Simulation summary

Crystal	Space group	Theory	Remark	Result	experiment
FeAs2	Pnnm	DFT (r2SCAN)	-	maximum phonon frequency 372 cm^-1; maximum longitudinal phonon frequency at the Gamma point 372 cm^-1; mean phonon frequency 229 cm^-1; Debye temperature from the first moment of the phonon density of states 439 K; width of the widest forbidden frequency range between phonon bands 0 cm^-1; zero-point energy 42.5 meV atom⁻¹	Debye temperature = 510 K (single crystal, calorimetric, specific heat)
VSe$_5$	Cmcm	r2SCAN+rVV10	may be too low, without LO-TO splitting	maximum phonon frequency 341 cm^-1	-
WMoF$_6$	R$\bar{3}$	r2SCAN+U	-	maximum phonon frequency 629 cm^-1; maximum longitudinal phonon frequency at the Gamma point 625 cm^-1; mean phonon frequency 278 cm^-1; Debye temperature from the first moment of the phonon density of states 533 K; width of the widest forbidden frequency range between phonon bands 98 cm^-1; zero-point energy 51.7 meV atom⁻¹	-
Sr$_3$Fe$_2$VO$_9$	P$\bar{3}$m1	r2SCAN+U	has imaginary modes; may be too low, without LO-TO splitting	maximum phonon frequency 787 cm^-1	-